Calculated properties

MACE-MPA-0 (machine-learned potential) predicts that In$_2$Ga$_2$P$_3$As in Pm has a volume of 24.4 Å³ per atom.
MACE-MPA-0 (machine-learned potential) predicts that Nb$_8$C$_3$N$_5$ in Amm2 (ε_[010] = +2.25%, uniaxial) has a volume of 11.3 Å³ per atom.
Experimentally, GeTe (Fm-3m) has a volume of 27.16 Å³/atom (diffraction). DFT-PBEsol gives rock-salt germanium monotelluride a volume of 25.8 Å³ per atom.
MACE-MPA-0 (machine-learned potential) predicts that ZrTa$_2$C$_3$ in P-3m1 has a volume of 11.7 Å³ per atom.
In experiments on unstrained CuInSe2 (I-42d), the volume is 24.30 Å³/atom (293 K, diffraction). DFT (r2SCAN) predicts that chalcopyrite CuInSe2 in I-42d (-1.5% biaxial strain in the (001) plane) has a volume of 24.3 Å³ per atom.
DFT-PBEsol predicts that CoNiIn$_5$Sn in P4mm (P = 1.5 GPa) has a volume of 19.8 Å³ per atom.
Experiment gives unstrained Cu2P2O7 (C2/m) a volume of 10.91 Å³/atom (diffraction). CHGNet 0.3.0 (machine-learned potential) predicts that beta-cupric pyrophosphate (-0.5% (100) biaxial strain) (remark: not the ground state) has a volume of 11.4 Å³ per atom.
MACE-MPA-0 (machine-learned potential) predicts that CrFeO3 in R-3 (+2.4% uniaxial strain along [0001]) has a volume of 10.7 Å³ per atom.
DFT-PBEsol predicts that LiBiO3 in R-3c has a volume of 12.0 Å³ per atom.
DFT-PBEsol gives MgCdHF$_3$ in Cmcm (P = 3 GPa) a volume of 12.0 Å³ per atom.
DFT (LDA) predicts that MnCo in P-6m2 has a volume of 9.8 Å³ per atom.
PBE+D3 gives InBP$_2$ in R3m (+2% (0001) biaxial strain) a volume of 18.7 Å³ per atom.
DFT-PBE predicts that Ta$_2$Mo$_4$Fe$_7$ in R-3m has a volume of 13.3 Å³ per atom.
When Ni3S2 (R32) is measured, the volume is 13.50 Å³/atom (diffraction). PET-OMAD-S (machine-learned potential) predicts that heazlewoodite (nickel subsulphide) has a volume of 12.8 Å³ per atom.
Measurements on Ta (Im-3m) at ambient pressure find a volume of 18.01 Å³/atom (diffraction). DFT-PBE gives Ta in Im-3m (at 2 GPa) a volume of 18.1 Å³ per atom.
As measured, Mo (Im-3m) at ambient pressure has a volume of 15.59 Å³/atom (diffraction). DFT-PBEsol gives molybdenum (Mo) (P = 6 GPa) a volume of 15.0 Å³ per atom.
PET-OMat-S (machine-learned potential) predicts that NbWO$_5$ in I4mm (P = 4.5 GPa) has a volume of 18.5 Å³ per atom.
optB88-vdW predicts that RbPbI$_2$Br in Pmmm (P = 6 GPa) has a volume of 35.9 Å³ per atom.
SevenNet-l3i5 (machine-learned potential) gives LuB6 in Pm-3m a volume of 9.7 Å³ per atom.
DFT (r2SCAN) predicts that Sn$_3$SiO$_8$ in C2/m (-0.5% (001) biaxial strain) has a volume of 10.9 Å³ per atom.
DFT-PBE gives SnSi$_3$O$_8$ in C2/m a volume of 9.1 Å³ per atom.
In experiments on KHgI3 (Pna21), the volume is 46.80 Å³/atom (diffraction). MACE-MPA-0 (machine-learned potential) gives potassium triiodomercurate(II) (KHgI$_3$) in Pm-3m a volume of 43.9 Å³ per atom.
DFT-PBEsol predicts that Mg6S5Se in P3m1 (+2% biaxial strain in the (10-10) plane) has a volume of 23.5 Å³ per atom.
DFT (r2SCAN) gives Ga$_2$NAs in Cm (-0.5% (001) biaxial strain) a volume of 16.4 Å³ per atom.
In experiments on unstrained PdPb2 (I4/mcm), the volume is 22.95 Å³/atom (diffraction). optB86b-vdW gives PdPb$_2$ in I4/mcm (-1% (001) biaxial strain) a volume of 23.2 Å³ per atom.
DFT-PBE gives MgCd$_2$ZnO$_4$ in Pmmm a volume of 12.1 Å³ per atom.
EAM (force field) predicts that Pd3Co in C2/c has a volume of 14.0 Å³ per atom.
DFT (LDA) gives ZrTiN2 in P3m1 (+0.5% biaxial strain in the (0001) plane) a volume of 10.4 Å³ per atom.
DFT-PBE gives NaAg$_3$Li$_4$S$_4$ in P-43m a volume of 18.5 Å³ per atom.
DFT-PBEsol gives AuAg$_9$In$_2$ in Cmmm a volume of 17.4 Å³ per atom.
SevenNet-l3i5 (machine-learned potential) gives PtPdGe in P-62m a volume of 15.8 Å³ per atom.
WC gives γ-tin(IV) nitride a volume of 13.7 Å³ per atom.